DFT results

Compound; Symmetry; Case; Functional; Remark; V/N [A^3/atom]; lab value
K2As2SnS6; #147; +1.5% uniaxial strain along [11-20]; PBEsol; -; 25.4; unstrained K2As2SnS6 (P-3): volume = 25.59 Å³/atom (293 K, diffraction)
InBAsSb; #160; -; r2SCAN+D3(BJ); -; 22.9; -
tantalum ruthenium nitride (TaRuN2); #187; -; PBEsol; -; 10.4; -
15R-silicon carbide; #160; -; PBEsol; -; 10.8; SiC (P3m1): volume = 10.34 Å³/atom (diffraction)
In8SeSTe6; #35; -; PBE; -; 32.6; -
tantalum aluminum carbide (Ta3AlC2); #194; +1.2% biaxial strain in the (10-10) plane; PET-OMat-S (machine-learned potential); -; 13.6; unstrained Ta3AlC2 (P63/mmc): volume = 13.32 Å³/atom (293 K, diffraction)
cubic perovskite PbMoO3; Pm-3m; at 6 GPa; PET-OMAD-S (machine-learned potential); -; 12.2; -
calcium vanadium sulfide (CaVS3); #99; spins alternating (110) planes; PBE; -; 22.9; -
CsPbI3; P4/mbm; -; PET-OMat-S (machine-learned potential); -; 50.7; CsPbI3 (Pnma): volume = 47.46 Å³/atom (295 K, diffraction)
L11 PtCu; R-3m; -; rVV10; -; 14.3; -
Zr2Nb3C2N3; #160; +1% biaxial strain in the (11-20) plane; PET-OMat-S (machine-learned potential); -; 11.8; -
cesium rubidium gold oxide (CsRbAu2O4); #38; -; LDA; doubtful: it relaxed to a cell whose proportions differ from the given one's by over 8%; 20.6; -
titanium tantalum silicide (Ti3TaSi8); #21; -; PBEsol; -; 14.0; -
intermetallic Pd2In3; #12; at 0.5 GPa; vdW-DF-C09; -; 19.4; -
rock-salt yttrium bismuthide; -; -; LDA; -; 29.5; -
tantalum niobium tungsten selenide (TaNbW2Se8); #187; -; r2SCAN+D3(BJ); -; 21.3; -
Ba2ZrTiO6; P4/mmm; started as Pmm2; SevenNet-l3i5+D3(BJ) (machine-learned potential); -; 14.0; -
Bi2O3; P-3m1; at 3 GPa; PBE+D3(BJ); -; 15.0; Bi2O3 (P-421c) at ambient pressure: volume = 16.91 Å³/atom (diffraction)
titanium zirconium oxide (TiZrO4); #166; at 20 GPa; rigid-ion Morse (force field); -; 9.9; -
magnesium cadmium zinc oxide (Mg2CdZn3O6); #47; -0.8% biaxial strain in the (001) plane; PBEsol; -; 10.2; -
magnesium cadmium tin oxide (MgCd2SnO4); #156; -; PBE; -; 16.4; -
Al2SeS; R3m; -; PBE+D3(BJ); -; 22.9; -
indium phosphide (InP); -; -; CHGNet 0.3.0 (machine-learned potential); -; 26.4; volume = 25.03 Å³/atom (diffraction)
GeTiO4; P-3m1; +1.5% uniaxial strain along [11-20]; PBEsol; -; 22.7; -
tantalum niobium nitride (TaNbN2); #25; -; r2SCAN; -; 10.8; -
AuSbS2; C2/m; -; PBE; -; 22.0; -
Ba3IrMn2O9; R-3m; -; PBE+U; -; 14.2; -
magnesium mercury zinc telluride (MgHg2ZnTe4); #25; -; SevenNet-0 (machine-learned potential); -; 34.3; -
Ir2Ni2SiGe3; #6; -; PBEsol; -; 14.0; -
gallium aluminum phosphide (GaAlP2); #160; -; PBEsol; -; 20.9; -
Rb2FBr; #127; at 2 GPa; PET-OMAD-S (machine-learned potential); -; 26.9; -
molybdenum tin sulfide (MoSn4S10); #164; -; rVV10; -; 22.6; -